[DFT-HSE06] Al4S4TeSe in Imm2: energy of formation = -1.1 eV per atom
[DFT-PBEsol] orthorhombic MgYZn4 in Immm: energy of formation = -0.2 eV per atom
[DFT (LDA)] orthorhombic TaMo2 in Cmme: energy of formation = -0.1 eV per atom
[DFT-r2SCAN] tetragonal CsNaMg2Bi2 in P4mm: energy of formation = -0.6 eV per atom
[DFT-PBEsol] cubic LiNbOsSi in F-43m: energy of formation = -0.5 eV per atom
[DFT-r2SCAN] CdPb3Se3Te in R3m: energy of formation = -0.5 eV per atom
[DFT (LDA)] AlB2-type CrB2 in P6/mmm (remark: doubtful): energy of formation = -0.4 eV per atom [measured: formation enthalpy -30 kcal/mol (hexagonal)]
[DFT (LDA)] cubic TaNi2Al in Fm-3m: energy of formation = -0.5 eV per atom
[DFT-HSE06] LuScS2F2 in Imma: energy of formation = -3.0 eV per atom
[DFT-r2SCAN] rhombohedral Cu3Pt in R-3m: energy of formation = 0.0 eV per atom [measured: Cu3Pt (Pm-3m): formation enthalpy -43.2 kJ/mol]
[DFT-r2SCAN] tetragonal YSc2InN in P4/mmm: energy of formation = -1.2 eV per atom
[r2SCAN+D3(BJ)] monoclinic SnSiP2 in Cm: energy of formation = 0.0 eV per atom
[r2SCAN+rVV10] tetragonal TiTaNbRu3 in P4mm: energy of formation = -0.5 eV per atom
[PET-OMAD-S (machine-learned potential)] hexagonal Mg5Zn in P-62m: energy of formation = 0.0 eV per atom
[DFT-HSE06] AuPd2Zn in P4/mmm (remark: doubtful: it relaxed to a cell whose proportions differ from the given one's by over 8%): energy of formation = -0.5 eV per atom
[DFT-r2SCAN] CaScSeS in R3m: energy of formation = -2.2 eV per atom
[DFT-r2SCAN] hexagonal CaAuSi in P-6m2: energy of formation = -0.7 eV per atom
[PBEsol+SOC] tetragonal SrPt2ZnIn in I-4m2 (remark: doubtful: it includes the strain energy of another functional's geometry): energy of formation = -0.6 eV per atom
[DFT-r2SCAN] Ga4P3Sb in Amm2: energy of formation = -0.4 eV per atom
[DFT-HSE06] tetragonal LuZr3 in P4/mmm: energy of formation = 0.1 eV per atom
[r2SCAN+D3(BJ)] Li2CdGeBr6 in R3 (remark: doubtful: it includes the strain energy of another functional's geometry): energy of formation = -1.3 eV per atom
[AM05] tetragonal Ti4NbMo3N4 in I4mm (remark: doubtful: it includes the strain energy of another functional's geometry): energy of formation = -1.1 eV per atom
[DFT (LDA)] TiPt2S2Se4 in P3m1: energy of formation = -0.7 eV per atom
[DFT-r2SCAN] tetragonal LaAu2Sn2 in I4/mmm: energy of formation = -0.6 eV per atom